| formula | space group | system | method | remark | result | measured |
|---|---|---|---|---|---|---|
| Cl2CuO2Sr2 | I4/mmm, No. 139 | - | revPBE+D3 | - | magnetization M 0.00 μB/atom | - |
| CoP3 | Im-3, No. 204 | - | MS2 | - | isotropic modulus of rigidity 132 GPa; polycrystalline Young's modulus E 306 GPa; isotropic Poisson ratio ν 0.161; single-crystal elastic constant C11 338 GPa; single-crystal elastic constant C12 57.1 GPa; single-crystal elastic constant C13 57.1 GPa | - |
| rock-salt INa | - | - | BEEF-vdW | - | cell volume per atom 34.9 Å^3/atom | volume = 33.90 Å³/atom (diffraction) |
| tetragonal O3PbTi | P4mm, No. 99 | - | LAK | - | cell volume per atom 14.1 Å^3/atom | volume = 12.67 Å³/atom (158 K, diffraction) |
| GaY | Cmcm, No. 63 | - | vdW-DF2 | - | heat of formation -0.56 eV/atom | formation enthalpy = -140 kJ/mol (powder, high-temperature direct synthesis calorimetry) |
| MnO4S | Cmcm, No. 63 | - | r2SCANh | - | local spin moment on Mn 4.23 μ_B | ordered moment = 4.8 μB (orthorhombic, for Mn, 4.2 K) |
| AlCa2NbO6 | P21/c, No. 14 | - | DFT (PBE) | - | unit-cell parameter a 5.398 Å; unit cell dimension b 5.474 Å; cell parameter along the c axis 9.369 Å; lattice parameter β 125.06 degrees | a = 5.378, b = 5.415 Å (X-ray powder diffraction, on the paper's own axes) |
| tetragonal zircon BiO4V | I41/amd, No. 141 | - | HSEsol | - | computed energy band gap 3.72 eV | - |
| ilmenite CoO3Ti | - | - | DFT (PBEsol) | - | local spin moment on Co 2.38 μ_B | ordered moment = 3.08 μB (for Co, at 1.5 K, by neutron diffraction, on a powder) |
| C15 Pt2Tm | - | - | MACE-MPA-0 (a learned potential that was trained on PBE), at its own relaxed structure and not DFT's | - | heat of formation -1.13 eV/atom | - |
| perovskite EuMnO3 | - | - | revPBE | - | heat of formation -2.23 eV/atom | - |
| CuNb3O8 | P21/c, No. 14 | - | vdW-DF2 | - | unit-cell parameter a 7.756 Å; unit cell dimension b 5.176 Å; cell parameter along the c axis 15.732 Å; lattice parameter β 106.69 degrees | a = 7.536 Å (powder X-ray diffraction, on the paper's own axes) |
| K2Se6Sn2Zn | P4/ncc, No. 130 | - | DFT (PBEsol) | - | heat of formation -0.70 eV/atom | - |
| Fe2MgO4 | Imma, No. 74 | - | DFT (r2SCAN) | - | bulk modulus B 183 GPa | Fe2MgO4 (spinel, Fd-3m): bulk modulus = 170.5 GPa (300 K, powder XRD equation of state) |
| α-MnMoO4 | C2/m, No. 12 | - | PBE0 | in its own antiferromagnetic order | magnetization M 0.00 μB/atom | - |
| Al5Er3O12 | Ia-3d, No. 230 | - | DFT (PBEsol) | - | cell volume per atom 10.6 Å^3/atom | volume = 10.75 Å³/atom (295 K, diffraction) |
| Al2Mn3O12Si3 | Ia-3d, No. 230 | - | HSE06+D3 | D3 may have made this false | local spin moment on Mn 4.34 μ_B | - |
| As2LiSn2 | R-3m, No. 166 | - | r2SCAN0 | - | heat of formation -0.27 eV/atom | - |
| FeO4V2 | Fd-3m, No. 227 | - | BEEF-vdW | - | heat of formation -1.96 eV/atom | - |
| brucite H2MgO2 | P-3m1, No. 164 | - | LDA, Reuss's bound, as under hydrostatic pressure | - | bulk modulus B 69 GPa | bulk modulus = 39.6 GPa (brucite) |
| fluorite-type F2Hg | - | - | B3LYP | - | cell volume per atom 14.8 Å^3/atom | volume = 14.17 Å³/atom (diffraction) |
| blue gold (AuIn2) | - | - | DFT (PBE) | - | longitudinal sound speed 2.88 km s⁻¹; v_T 1.39 km s⁻¹; T_D 159 K | Debye temperature = 187 K |
| CaCuO7P2 | P21/c, No. 14 | - | HSE06+D3 | - | cell volume per atom 11.5 Å^3/atom | volume = 11.77 Å³/atom (diffraction) |
| EuMg2Sb2 | P-3m1, No. 164 | cell and ions relaxed in r2SCAN+rVV10 | CAM-B3LYP | - | computed energy band gap 3.52 eV | - |
| rutile-type F2Mn | - | - | HSE06+D3 | D3 may have made this false | single-crystal elastic constant C33 172 GPa; single-crystal elastic constant C44 29.8 GPa; single-crystal elastic constant C66 75.6 GPa | C33 = 167.6 GPa (rutile, single crystal, resonance frequency), C44 = 32.01 GPa (single crystal, 200 K, ultrasonic velocity), C66 = 69.7 GPa (295 K, average of earlier room-temperature measurements) |
| tetragonal Na3PS4 | P-421c, No. 114 | - | RPBE | - | top Γ-point phonon frequency ν_max with the long-range dipole-dipole (LO-TO) correction 535 cm⁻¹ | - |
| 1T-CrTe2 | P-3m1 | - | optB86b-vdW | - | unit-cell parameter a 3.800 Å; cell parameter along the c axis 6.069 Å | a = 3.79, c = 6.1 Å (1T, quoted from earlier experiment) |
| La3Si2 | P4/mbm, No. 127 | - | optB86b-vdW | - | cell volume per atom 27.3 Å^3/atom | - |
| ZrSnS3 | Pnma | - | r2SCAN+D4 | - | cell volume per atom 24.3 Å^3/atom | volume = 23.63 Å³/atom (295 K, diffraction) |
| YAG (Al5O12Y3) | - | - | DFT (PBE) | - | total (electronic + ionic) dielectric constant 12.5 | static permittivity = 10.6 (garnet, single crystal, 289 K, at 20.2 GHz) |
| B11 TiAg | P4/nmm | - | vdW-DF2 | - | unit-cell parameter a 2.985 Å; cell parameter along the c axis 8.490 Å | a = 2.903 Å |
| Si2Th | P6/mmm, No. 191 | - | DFT (r2SCAN) | - | heat of formation -0.63 eV/atom | formation enthalpy = -174.1 kJ/mol (hexagonal, 298 K) |